{"compound": "CoNi4Si10", "space_group": "C2/m", "system": "+0.5% biaxial strain in the (001) plane", "method": "PBEsol", "density of states within about 0.4 eV of the Fermi level [states/eV per atom]": 0.222, "energy relative to the unstrained cell [meV/atom]": 0.362, "mean in-plane stress, positive in tension [GPa]": 1.121}
{"compound": "Sc2YInO6", "space_group": "R3", "system": "+0.5% biaxial strain in the (0001) plane", "method": "GLLB-SC", "calculated band gap [eV]": 6.4}
{"compound": "Ga3AlN4", "space_group": "Cm", "method": "PBEsol", "hole mass (harmonic mean over directions) [m_e]": 0.493}
{"compound": "Sn2Si3O10", "space_group": "C2", "method": "HSE06@PBE", "calculated band gap [eV]": 5.1}
{"compound": "NbHf2Sr3O9", "space_group": "P-3m1, trigonal", "method": "PBEsol", "volume [Å³/atom]": 13}
{"compound": "SnGeSi", "space_group": "P3m1", "system": "-2.4% uniaxial strain along [0001]", "method": "PBE", "volume [Å³/atom]": 26}
{"compound": "cubic Li3Sb", "method": "PBEsol", "volume [Å³/atom]": 17, "experiment": "volume 17.75 Å³/atom (diffraction)"}
{"compound": "CSi7", "space_group": "Cm", "method": "PBEsol", "density [g/cm³]": 2.507, "mean distance to the nearest neighbour [Å]": 2.137, "lattice constant a [Å]": 13.61, "lattice constant b [Å]": 3.629, "lattice constant c [Å]": 6.304, "β of the conventional cell [°]": 117.4}
{"compound": "Sc2Ti2O7", "space_group": "Fd-3m", "method": "MACE-MPA-0 (machine-learned potential)", "shear modulus (Hill average) [GPa]": 96.86, "Young's modulus (Hill average) [GPa]": 248.7, "elastic constant C11 [GPa]": 367.5, "elastic constant C12 [GPa]": 104.1, "elastic constant C44 [GPa]": 78.71, "Poisson's ratio (Hill average)": 0.284}
{"compound": "SnNbPb2O6", "space_group": "P4/mmm, tetragonal", "system": "under an applied pressure of 15 GPa", "method": "PBEsol", "density of states within about 0.2 eV of the Fermi level [states/eV per atom]": 0.382}
{"compound": "ZnS", "space_group": "P3m1, trigonal", "method": "PBEsol", "volume [Å³/atom]": 19, "experiment": "ZnS (8-layer polytype, P63mc): volume 19.71 Å³/atom (diffraction)"}
{"compound": "ZnGeO2", "space_group": "P4mm, tetragonal", "method": "rev-vdW-DF2", "mean electron effective mass [m_e]": 0.88}
{"compound": "Nb3Co2KO10", "space_group": "P4/mmm, tetragonal", "method": "PBE+U", "formation energy [eV/atom]": -2.3}
{"compound": "Zr2CO", "space_group": "R-3m, rhombohedral", "method": "MACE-MPA-0 (machine-learned potential)", "formation energy [eV/atom]": -1.8}
{"compound": "D022 Al3Ti", "method": "MACE-MPA-0 (machine-learned potential)", "bulk modulus [GPa]": 127, "experiment": "bulk modulus 105.6 GPa (tI8, polycrystal, average of single-crystal constants)"}
{"compound": "Mo2WNbS8", "space_group": "P3m1, trigonal", "system": "+2% isotropic strain within the (0001) plane", "method": "PBE+D3(BJ)", "remark": "doubtful", "density of states within about 0.4 eV of the Fermi level [states/eV per atom]": 0.190}